DFT results

compound; space group; system; expt.; theory; remark; calculated band gap E_g [eV]
TaMo₅; C2/m, no. 12; -; -; PBEsol; -; 0.00
Ti₂Zn; P6₃/mmc, no. 194; -; -; AM05; -; 0.00
In₂SrCl₂Br₂; C2/m, no. 12; -; -; HSE06; -; 3.48
orthorhombic tridymite (SiO2); C2221; at 1.5 GPa; SiO2 (quartz, P3121) at ambient pressure: band gap = 9.0 eV (approximate); RS-DDH; -; 10.23
Zr₃N; P6₃22, no. 182; -; -; HSE06; -; 0.00
B₂NP; P3m1, no. 156; biaxially strained by -1.5% in the (112̄0) plane; -; LC-ωPBE; -; 5.71
ordered Cd₀.₂₅Zn₀.₇₅O; R3m, no. 160; with the lattice vectors of MgZn₃O₄; Cd0.25Zn0.75O (alloy, P63mc): band gap = 2.46 eV (film, near-band-edge luminescence); LDA; doubtful: the gap is so narrow that the bands may be crossed or inverted; 0.07
Cs2TeCl4I2; I4/m; -; -; DD-r2SCANH; -; 3.09